DFT results

orthorhombic V₃RuP₄ (space group Cmce) by r²SCAN → crystallographic density Dx 5.87 g/cm3, formation energy ΔEcp relative to the most competing phases 56 meV per atom, atomisation energy per atom 5.03 eV per atom, DOS at the Fermi level 0.48 per eV per atom
LaBC2N2 (space group R-3m) by r²SCAN → formation energy -0.2 eV per atom
triclinic K₂BaCrCl₆ (space group P1̄) by r2SCAN+rVV10 → calculated smallest direct gap 1.55 eV
rhombohedral TiVC₂ (space group R3̄m) by r²SCAN → formation energy -0.8 eV per atom
monoclinic Mn₂FeReO₈ (space group P2) by r2SCAN+U → formation energy -1.8 eV per atom
tetragonal KHfO₂F (space group P4/mmm) by HSEsol → net spin moment 0.0 μB/atom
hexagonal MnNiGe (space group P63/mmc) by r²SCAN → atomic volume 13 Å³/atom
orthorhombic LiAlGeO₄ (space group Imma) by r²SCAN → atomic volume 9 Å³/atom; vs experiment: LiAlGeO4 (R-3): volume = 11.98 Å³/atom (diffraction)
Ni2CuBe3 (space group P6/mmm) by r²SCAN → atomic volume 10 Å³/atom
Mn2BiSb (space group P-3m1) by r²SCAN → atomic volume 23 Å³/atom
BaI2 (space group Cmce) by GGA-PBE → formation energy -1.8 eV per atom; vs experiment: BaI2 (PbCl2 type, Pnma): formation enthalpy = -144 kcal/mol (298 K)
CsAcCdTe3 (space group Cmcm) by r²SCAN → net spin moment 0.0 μB/atom